Simulation summary

CdZn2S3 (100) surface in No. 119, 7.9 Å thick layer; PBEsol+D3(BJ); E_vac − E_VBM: 6.0 eV
KMgAs (11-20) surface in No. 186, 8.9 Å thick layer; PBE; E_vac − E_VBM: 2.5 eV
SnGeO4 in Cmmm, (010) surface, 13.3 Å film; PBE; E_vac − E_VBM: 7.4 eV
Sn2S3Se in Pmc21, sheet, 1 layer; HSE06@PBE (remark: doubtful); E_vac − E_VBM: 6.7 eV
SnPtS4 in No. 10, two-dimensional structure, 1L; HSE06@PBE; E_vac − E_VBM: 6.7 eV
3R-MoS2, two-dimensional structure, 3-layer stack; PBE+D3(BJ) (remark: doubtful); E_vac − E_VBM: 5.2 eV; vs observed: MoS2 (2H monolayer, P63/mmc): ionisation energy 6.02 eV (monolayer, UPS)
zinc-blende GaAs (110) surface in No. 216, 6.1 Å thick layer; HSE06@PBE; E_vac − E_VBM: 5.4 eV; vs observed: ionisation energy 5.4 eV (single crystal, (110) face, cleaved surface, photoelectric yield spectra)
Ge5Si in Imm2, (010) surface, 18.2 Å film, hydrogen-capped; WC; E_vac − E_VBM: 4.2 eV
Y2GeI2 in No. 166, two-dimensional structure, 3-layer stack; rVV10; E_vac − E_VBM: 4.6 eV
Janus PtSSe in No. 156, two-dimensional structure, 2-layer stack; LDA (remark: doubtful); E_vac − E_VBM: 5.9 eV
BaPbS2 in R-3m, (11-20) surface, 8.7 Å film; PBEsol; E_vac − E_VBM: 4.0 eV
BaCaZr2O6 in Imm2, (100) surface, 11.7 Å film; PBEsol; E_vac − E_VBM: 5.5 eV
LiGaTe2, (11-20) surface slab, thickness ≈ 11 Å, indices referred to the ordered cell; PBE; E_vac − E_VBM: 5.2 eV
Cs6O2ICl (11-20) surface in No. 187, 8.1 Å thick layer; SCAN; E_vac − E_VBM: 2.5 eV
anatase (TiO2), (110) surface plane, 6.7 Å thick layer; PBEsol; E_vac − E_VBM: 6.5 eV; vs observed: TiO2 (anatase, I41/amd): ionisation energy 7.3 eV (valence band maximum relative to vacuum)
CaI2 (001) surface in No. 58, 9.1 Å thick layer; PBEsol+D3(BJ); E_vac − E_VBM: 6.1 eV